Crystal, Space group, System, Functional, Remark, Result, measured
high-temperature La2WO6, -, -, r²SCAN, -, me* 1.51 m0, -
Pd3Au2Ga2, C2/m, -1% uniaxial strain along [001], HSE06, "doubtful: the cells may differ in a second way, such as a distortion that only some of them made, so their differences needn't come from the stated change", volume per atom 16.1 Å³ per atom, -
Fe2AlSe2, I4/mmm, -, PBEsol, -, volume per atom 17.1 Å³ per atom, -
RbTlCu2F6, I422, at 4 GPa, r²SCAN, -, "near-Fermi-level density of states (DOS, window half-width ≈ 0.2 eV) 0.322 states/eV per atom", -
Mg4SSe2Te, C222, C222 order, SevenNet-l3i5 (machine-learned potential), -, volume per atom 27.5 Å³ per atom, -
Ga4BPAs4, Imm2, "+2% biaxial strain in the (100) plane, other dimensions held", GFN1-xTB (tight binding), -, E_strain 8.780 meV per atom; mean in-plane stress (negative in compression) 3.119 GPa, -
Gd2Ni2In, P4/mbm, -, PBEsol, -, polycrystalline transverse sound velocity 1.993 km/s; θD from the mean sound velocity 246.8 K, -
Mg3CdZn2S6, Cm, -, HSE06, -, calculated E_gap 3.61 eV, -
NaLiGeTeO6, R3, "+2% biaxial strain in the (0001) plane, other dimensions held", r²SCAN, doubtful, harmonic mean of the directional hole effective masses 4.483 m0, -
monoclinic Pt3Si, -, +1.5% biaxial strain in the (001) plane, r²SCAN, -, cell parameter a 7.794 Å; b 7.978 Å; c-axis lattice parameter 5.378 Å; D_calc 16.92 g/cm3; average nearest-neighbor distance ⟨dNN⟩ 2.386 Å; minimum first-shell coordination distance d_min of Pt 2.343 Å, "Pt3Si (C2/m): a = 7.724, b = 7.767, c = 5.39 Å (on the paper's own axes); unstrained Pt3Si (α, low-temperature, GePt3 type, C2/m): density 17.56 g/cm³"
V2Te9, C2/c, -, rev-vdW-DF2, -, formation energy from the elements -0.14 eV/atom, -
BaAl2HfO6, I-42m, -, PBEsol, -, harmonic mean of the directional hole effective masses 0.976 m0, -
Cd5SeTe4, I-4, -, PBEsol+D3, -, harmonic mean of the directional hole effective masses 0.157 m0, -
Cs2PbF2Br4, I4/mmm, -, HSE06, -, D_calc 4.302 g/cm3; average nearest-neighbor distance ⟨dNN⟩ 2.742 Å; cell parameter a 7.678 Å; c-axis lattice parameter 10.88 Å; avg. 1NN shell distance (Br site) 2.676 Å, -
Al4Se4BrClI2, P1, -, HSE06+D3, -, D_calc 3.428 g/cm3; average nearest-neighbor distance ⟨dNN⟩ 2.353 Å; cell parameter a 7.731 Å; b 7.712 Å; c-axis lattice parameter 8.415 Å; mean distance d_avg of the 3 nearest atoms from the Se site 2.440 Å, -
CCl3F3Ge, C2/m, -, LDA, -, calculated E_gap 3.98 eV, -
Pb3STeSe, C2/m, -1.2% biaxial strain in the (100) plane, HSE06, -, calculated E_gap 0.73 eV, -
MnTiCl6, R-3, +3.38% shear strain between [11-20] and [0001], DD-RSH-CAM, -, largest on-site spin moment 4.670 μB, -
Zr8Cu2FeNi, P422, +1.8% shear strain between [001] and [110], HSE06, -, "near-Fermi-level density of states (DOS, window half-width ≈ 0.4 eV) 0.838 states/eV per atom; E_strain 0.373 meV per atom; shearing stress 0.371 GPa", -
ReWS2Se2, Pm, -, LDA, -, "near-Fermi-level density of states (DOS, window half-width ≈ 0.4 eV) 0.172 states/eV per atom", -
In4B3P7, Imm2, -, PBE0, -, calculated smallest direct gap 1.846 eV, -
PtAg3Au3In5, P3m1, -, N12, -, "near-Fermi-level density of states (DOS, window half-width ≈ 0.4 eV) 0.390 states/eV per atom", -
Cd3Y4Fe2, P2/m, spins ferromagnetic, AM05, -, "near-Fermi-level density of states (DOS, window half-width ≈ 0.4 eV) 0.924 states/eV per atom; spin polarization ratio near the Fermi energy -22.18 %; largest on-site spin moment 1.489 μB", -
AuCd2SnBi, P3m1, -, SCAN+rVV10, -, 589 nm reflectivity 82.95 %; RI at 589 nm 1.374; extinction coefficient at 589 nm 5.159; RI at 193 nm 0.612; extinction coefficient at 193 nm 1.726, -
LaAgTiO4, P4/nmm, at 9 GPa, HSE06, -, calculated E_gap 3.29 eV, -
Ni2Se, Cmcm, -, optB88-vdW, -, "near-Fermi-level density of states (DOS, window half-width ≈ 0.2 eV) 1.110 states/eV per atom", -
Pb2Cd2S3Se, Pmm2, -, MACE-MPA-0 (machine-learned potential), -, lowest optical phonon frequency at Γ (imaginary shown as negative) 17.98 cm^-1, -
Si6H16O4P2, P-1, -, HSE06+D3(BJ), -, calculated smallest direct gap 4.713 eV, -
BaIrRhO6, P312, at 4 GPa, r²SCAN, -, cell parameter a 5.261 Å; c-axis lattice parameter 5.367 Å; D_calc 6.821 g/cm3; average nearest-neighbor distance ⟨dNN⟩ 2.014 Å; minimum first-shell coordination distance d_min of O 1.935 Å; d_max from O to its first coordination shell 1.952 Å, -
Mn5Pt4Au, P4/mmm, -, r2SCAN+rVV10, not the ground state, net magnetic moment μ 2.23 μB per atom, -
bcc Fe, -, +3% biaxial strain in the (110) plane, LDA, -, net magnetic moment μ 2.07 μB per atom, unstrained Fe (Im-3m): saturation moment per atom 2.22 μB (ground state)
PuRuB4, Cmmm, +2% uniaxial strain along [010], PBEsol, not the ground state, cell parameter a 7.307 Å; b 9.558 Å; c-axis lattice parameter 3.450 Å; D_calc 10.71 g/cm3; average nearest-neighbor distance ⟨dNN⟩ 1.985 Å; minimum first-shell coordination distance d_min of B 1.749 Å, -